{"formula": "cubic Al2Mg6N", "sg": "Fm-3m", "xc": "DFT (PBEsol)", "calculated energy band gap [eV]": 0.0}
{"formula": "orthorhombic ordered Mg0.2Zn0.8Se0.2Te0.8", "sg": "Imm2", "xc": "hybrid DFT (HSE06)", "calculated energy band gap [eV]": 2.3}
{"formula": "orthorhombic AlCrSe3", "sg": "Cmc21", "xc": "PBEsol+DMFT", "calculated energy band gap [eV]": 1.1}
{"formula": "rhombohedral ordered In0.25Al0.75As0.25Sb0.75", "sg": "R3m", "xc": "HSE12", "calculated energy band gap [eV]": 0.7}
{"formula": "InGa3PSb3", "sg": "Pmm2", "case": "on the lattice of InAl3PSb3", "xc": "DFT (r2SCAN)", "calculated energy band gap [eV]": 0.2}
{"formula": "hexagonal AuSrGe", "sg": "P-6m2", "xc": "optB86b-vdW+U", "calculated energy band gap [eV]": 0.0}
{"formula": "Sc2ZnO4", "sg": "R3m", "xc": "hybrid DFT (HSE06)", "calculated energy band gap [eV]": 4.5}
{"formula": "Pb2TeBr2", "sg": "R-3m", "case": "on the lattice of Pb2SeBr2", "xc": "hybrid DFT (HSE06)", "calculated energy band gap [eV]": 2.3}
{"formula": "trigonal WSSe", "sg": "P-3m1", "case": "ε_biax = -2.4% in the (0001) plane, all other strains zero", "xc": "GW (G0W0@HSE06)", "calculated energy band gap [eV]": 1.4, "lab value": "WSSe (P3m1): optical gap = 1.9 eV (film, 1 layer, 0 K, photoluminescence)"}
{"formula": "orthorhombic CuPdS2", "sg": "Pmna", "xc": "DFT (LDA)", "calculated energy band gap [eV]": 0.0}
{"formula": "rhombohedral ZnBaS2O8", "sg": "R-3", "xc": "r2SCAN+D4", "calculated energy band gap [eV]": 6.2}
{"formula": "cubic NbScSr2O6", "sg": "Fm-3m", "xc": "BEEF-vdW", "calculated energy band gap [eV]": 2.8}
{"formula": "trigonal WZrN", "sg": "P31m", "xc": "HSEsol", "calculated energy band gap [eV]": 0.0}
{"formula": "orthorhombic ordered Sc0.75In0.25N", "sg": "Cmmm", "case": "+4.5% isotropic strain within the (001) plane", "xc": "hybrid DFT (HSE06)", "calculated energy band gap [eV]": 1.6}
{"formula": "Be2Ge2BiSb3", "sg": "C2", "xc": "TM", "calculated energy band gap [eV]": 0.0}
{"formula": "orthorhombic Sn3Co6Zr2Hf", "sg": "Immm", "xc": "r2SCAN+rVV10", "calculated energy band gap [eV]": 0.0}
{"formula": "wurtzite boron phosphide", "xc": "DFT (PBEsol)", "calculated energy band gap [eV]": 0.8, "lab value": "BP (phase not stated): band gap = 2.1 eV (approximate value)"}
{"formula": "rhombohedral RhAlF6", "sg": "R-3", "case": "uniaxially strained by +1.5% along [1-100]", "xc": "B3PW91", "calculated energy band gap [eV]": 4.5}
{"formula": "MgZn6O7", "sg": "Imm2", "xc": "r2SCANh", "calculated energy band gap [eV]": 2.3}
{"formula": "rhombohedral ordered Mg0.2Cd0.8S0.4Se0.6", "sg": "R3m", "case": "-4.5% uniaxial deformation along [0001], cell otherwise fixed", "xc": "Hartree-Fock", "calculated energy band gap [eV]": 7.9}
{"formula": "Ruddlesden-Popper barium orthostannate", "case": "+4.5% uniaxial deformation along [100], cell otherwise fixed", "xc": "hybrid DFT (HSE06)", "calculated energy band gap [eV]": 4.0}
{"formula": "BaThF6", "sg": "Fm-3m", "xc": "r2SCAN+D3(BJ)", "calculated energy band gap [eV]": 7.3}
{"formula": "Sc6CuAuIn4", "sg": "I4/mmm", "case": "+3% biaxial strain in the (001) plane", "xc": "r2SCAN+D3(BJ)-ATM", "calculated energy band gap [eV]": 0.0}
{"formula": "triclinic ordered Mg0.5Hg0.5SnAs1.5P0.5", "sg": "P1", "xc": "hybrid DFT (HSE06)", "calculated energy band gap [eV]": 0.6}